Computed values

With DFT-r2SCAN, we obtain for NaSrBO3 (space group P21/c, No. 14) a mean atomic volume of 12.1 Å³ per atom.
With DFT-r2SCAN, we obtain for pyrochlore Bi2Sn2O7 (space group Fd-3m) a mean atomic volume of 13.6 Å³ per atom.
Calculations on olivine-type Mn2SiS4 (space group Pnma) with DFT-r2SCAN yield a mean atomic volume of 19.7 Å³ per atom. Experimentally, it has a volume of 20.00 Å³/atom (diffraction).
Calculations on RbAuPb3 (space group I4mm) with r²SCAN+rVV10 yield a mean atomic volume of 31.7 Å³ per atom.
With DFT-r2SCAN, we obtain for Ho3Er3MnBi2 (space group P-62m, No. 189) a mean atomic volume of 28.0 Å³ per atom.
With DFT-r2SCAN, we obtain for HfMn (space group Fd-3m, No. 227) a mean atomic volume of 17.6 Å³ per atom.
With DFT-r2SCAN, we obtain for cubic perovskite BaTiO3 (non-spin-polarized) a mean atomic volume of 12.7 Å³ per atom. Experiment gives BaTiO3 (Pm-3m) a volume of 12.89 Å³/atom (diffraction).
With DFT-r2SCAN, we obtain for Zn8OsTa7O28 (space group P1, No. 1) a mean atomic volume of 12.4 Å³ per atom.